{"compound": "SiO2", "space_group": "Cc", "method": "Tersoff (force field)", "volume [Å³/atom]": 16, "expt.": "volume = 14.74 Å³/atom (diffraction)"}
{"compound": "Al4AsPSb2", "space_group": "Cm, no. 8", "method": "PBE", "volume [Å³/atom]": 26}